Within optB86b-vdW, orthorhombic CaCl₂O₄Sb₂Sr in Amm2 is found to have a hole mass (harmonic mean over directions) of 2.467 m_e.
Within SG4, MgPt6Ag in Fm-3m is found to have a shear modulus (Hill average) of 77.79 GPa, a Young's modulus (Hill average) of 209.7 GPa, an elastic constant C11 of 297.0 GPa, an elastic constant C12 of 196.7 GPa, an elastic constant C44 of 104.4 GPa and a Poisson's ratio (Hill average) of 0.348.
tetragonal CoNiSc₃Zn in I4/mmm was studied in hybrid DFT (HSE06), where its formation energy equals -0.34 eV/atom.
Within hybrid DFT (HSE06), GdTeCl in P4/nmm (remark: without LO-TO splitting) is found to have a highest zone-center phonon frequency of 261 cm-1.
Ga4AlP2Bi2Sb in Cm was studied in PET-MAD-S 1.6 (machine-learned potential), where its volume equals 26.2 Å³/atom.
monoclinic Mg₃S₂Te₂Zn in C2 was studied in DFT (r2SCAN), where its density equals 3.563 g/cm³, its mean distance to the nearest neighbour equals 2.480 Å, its lattice constant a equals 13.21 Å, its lattice constant b equals 6.010 Å, its lattice constant c equals 5.979 Å and its β of the conventional cell equals 116.1 °.
SiGe3 in R3m (-3% biaxial strain in the (0001) plane) was studied in r²SCAN+rVV10, where its energy relative to the unstrained cell equals 26.07 meV/atom and its mean in-plane stress, positive in tension equals -6.710 GPa.
Within PET-OMAD-S (machine-learned potential), orthorhombic K₃S₂Se₂Ta in Fmm2 is found to have a lowest optical phonon at the zone centre (negative if imaginary) of 51.52 cm⁻¹.
orthorhombic Ag₂Cl₃Cs in Immm (at the lattice parameters of RbAg₂Cl₃) was studied in DFT (r2SCAN) (remark: without LO-TO splitting), where its highest zone-center phonon frequency equals 232 cm-1.
Within PET-OMat-S (machine-learned potential), tetragonal Fe₂Hf₃Ni in P4/mmm is found to have a volume of 15.6 Å³/atom.
Within DFT-PBEsol, BeHg2Te3 in Cmc21 is found to have a hole mass (harmonic mean over directions) of 0.119 m_e.
monoclinic GaGeSi₂ in Cm was studied in DFT-PBEsol, where its phonon-limited resistivity at 300 K equals 25.7 μΩ cm.
tetragonal BaGa₂Sb in P4mm was studied in HISS, where its lowest optical phonon at the zone centre (negative if imaginary) equals 68.25 cm⁻¹.
Within DFT (r2SCAN), cubic Co₂W in Fd-3m (at the lattice parameters of TaCo₂) is found to have a mean distance to the nearest neighbour of 2.525 Å and a mean distance from the W site to its 16 nearest neighbours of 2.831 Å.
Within HSE12s, full-Heusler GaNbNi₂ is found to have a lowest optical phonon at the zone centre (negative if imaginary) of 146.6 cm⁻¹.
Within MACE-MPA-0 (machine-learned potential), rhombohedral S₃Se₃Sn₅Zn in R3 (at the lattice parameters of Cd₅ZnS₃Se₃) (remark: without LO-TO splitting) is found to have a highest zone-center phonon frequency of 280 cm-1.
Within hybrid DFT (HSE06), hexagonal BaGeZn in P6₃/mmc is found to have a volume of 28.0 Å³/atom. Experimentally, it has a volume of 27.68 Å³/atom (diffraction).
6H-SiC in P63mc (-0.5% biaxial strain in the (10-10) plane) was studied in Tersoff (force field), where its energy relative to the unstrained cell equals 0.917 meV/atom and its mean in-plane stress, positive in tension equals -2.939 GPa.
Within MACE-MPA-0 (machine-learned potential), cubic AlPt₄Ta in F-43m (remark: without LO-TO splitting) is found to have a highest zone-center phonon frequency of 283 cm-1.
Within DFT (r2SCAN), HfRh2Ga in I4/mmm is found to have a resistivity from phonons at 300 K (in the basal plane) of 63.29 μΩ cm, a resistivity from phonons at 300 K (along c) of 6.162 μΩ cm, an electron-phonon coupling constant λ of 0.273 and an electrons' mean free path at 300 K of 13.34 nm.
orthorhombic AgC₄N₄Pd in Cmcm was studied in r²SCAN+rVV10, where its density of states within about 0.4 eV of the Fermi level equals 0.267 states/eV per atom.
Within DFT (r2SCAN), monoclinic HgNa₂S₃SeSi in Cm is found to have a mean distance from the Na site to its 4 nearest neighbours of 2.859 Å.
rhombohedral HgMgS₅Zn₃ in R3m was studied in r²SCAN+D3(BJ), where its mean electron effective mass equals 0.20 m_e.
Within DFT (r2SCAN), A15 trichromium silicide ((111)-plane biaxial strain: -3%) is found to have a lattice constant a of 4.424 Å, a density of 7.073 g/cm³, a mean distance to the nearest neighbour of 2.269 Å, a shortest distance from Si to its first shell of neighbours of 2.441 Å, a longest distance from Si to its first shell of neighbours of 2.505 Å and a strain normal to the (111) plane of 2.176 %. Experimentally, unstrained Cr3Si (Pm-3n) has a density of 6.4 g/cm³. Experimentally, unstrained Cr3Si (cubic, Pm-3n) has a = 4.558 Å.
triclinic CuLiS₂Se₂SnZn in P1 was studied in hybrid DFT (HSE06), where its volume equals 22.2 Å³/atom.
Within r²SCAN+D3(BJ), trigonal Nb₂S₈TaZr in P3m1 is found to have a formation energy of -1.35 eV/atom.
Within MACE-MPA-0 (machine-learned potential), monoclinic AlGa₂Li₃O₆ in C2/m (remark: without LO-TO splitting) is found to have a highest zone-center phonon frequency of 591 cm-1.
Within r²SCAN+D3(BJ), BiSAt in P21/m (+4.5% uniaxial strain along [100]) is found to have a volume of 37.3 Å³/atom.
monoclinic N₆PTaZn₄ in Cm was studied in DFT-PBEsol, where its computed band gap equals 2.27 eV.
Within PET-OMat-S (machine-learned potential), HfCoZnIn in Imm2 is found to have a volume of 16.3 Å³/atom.
XA-type CoFe₂Si was studied in hybrid DFT (HSE06) (remark: doubtful: the run may have ended in a false, metastable or unconverged electronic or spin state), where its net magnetic moment equals 1.60 μB/atom. In experiments on CoFe2Si (F-43m), the saturation moment per atom is 1.248 μB (inverse Heusler Xa (Hg2CuTi type)).
Within HISS+SOC, monoclinic InSe₄Ta in P2/c (uniaxially strained by -1% along [100]) (remark: doubtful) is found to have a computed smallest direct gap of 0.624 eV.